Computed values

MgCN2 in #166 (under biaxial strain of +2.4% in the (0001) plane) was studied in DFT (PBE), where its effective mass of electrons equals 0.92 m_0. AuScC in #186 was studied in DFT (PBEsol), where its effective mass of electrons equals 0.53 m_0. Within DFT (PBEsol), Al2GaPAs2 in #156 is found to have an effective mass of electrons of 0.33 m_0. Within DFT (PBEsol), AlBP2 in #156 (+1% (11-20) biaxial strain, out-of-plane dimension fixed) (remark: doubtful: the gap is so narrow that the bands may be inverted) is found to have an effective mass of electrons of 0.28 m_0. Within DFT-LDA, rhombohedral LaOF in #166 is found to have an effective mass of electrons of 1.65 m_0. NaN3 in R-3m was studied in DFT (PBEsol), where its effective mass of electrons equals 1.48 m_0. Within PBE+D3(BJ), rock-salt CaS in Fm-3m (+1.2% uniaxial strain along [001]) (remark: doubtful) is found to have an effective mass of electrons of 0.42 m_0. Within DFT (PBEsol), tetragonal BaO2 (at 7.5 GPa) is found to have an effective mass of electrons of 0.54 m_0. Within PBE+D3, MgZnTe2 in P-4m2 is found to have an effective mass of electrons of 0.12 m_0. TlSe-type TlInTe2 in I4/mcm was studied in r2SCAN+rVV10, where its effective mass of electrons equals 0.17 m_0. Within DFT (PBEsol), TiSi3C4 in #115 (+2% (001) biaxial strain, out-of-plane dimension fixed) is found to have an effective mass of electrons of 0.38 m_0. Sc2GaN3 in I4/mmm (-3% uniaxial strain along [001]) was studied in mBJ, where its effective mass of electrons equals 0.41 m_0. MgCa2C3N6 in #12 was studied in DFT-LDA, where its effective mass of electrons equals 0.62 m_0. In experiments on GaSb (zincblende, F-43m) at ambient pressure, the electron mass is 0.0412 m_e. Within WC, GaSb-I (at 4 GPa) (remark: doubtful) is found to have an effective mass of electrons of 0.02 m_0. As measured, unstrained ZnS (zincblende, F-43m) has an electron mass of 0.3 m_e (298 K). Within r2SCAN meta-GGA, zinc-blende ZnS (+3% (001) biaxial strain, out-of-plane dimension fixed) is found to have an effective mass of electrons of 0.19 m_0. Experimentally, unstrained GaAs (F-43m) has an electron mass of 0.067 m_e (bulk). Within GLLB-SC, zinc-blende GaAs in F-43m (+1.5% uniaxial strain along [001]) is found to have an effective mass of electrons of 0.04 m_0. Measurements on unstrained ZnTe (F-43m) find an electron mass of 0.13 m_e. Within LAK, ZnTe in F-43m (-2.4% biaxial strain in the (001) plane) is found to have an effective mass of electrons of 0.12 m_0. Within DFT (PBEsol), TiSiC2 in #115 (under biaxial strain of -1% in the (110) plane) is found to have an effective mass of electrons of 0.50 m_0. SrCaMg4Sb4 in C2/m was studied in DFT-LDA (remark: doubtful), where its effective mass of electrons equals 0.29 m_0. rock-salt NaCl in #225 was studied in DFT (PBE), where its effective mass of electrons equals 0.40 m_0. half-Heusler PdTiGe was studied in DFT (PBEsol), where its effective mass of electrons equals 1.13 m_0. Measurements on B (β-rhombohedral, R-3m) find an electron mass of 4.5 m_e. alpha-B in #166 was studied in DFT-LDA, where its effective mass of electrons equals 1.84 m_0. MgSiO3 in #167 was studied in DFT (PBEsol), where its effective mass of electrons equals 0.36 m_0. MgNaAs in #129 was studied in DFT (PBEsol), where its effective mass of electrons equals 0.11 m_0.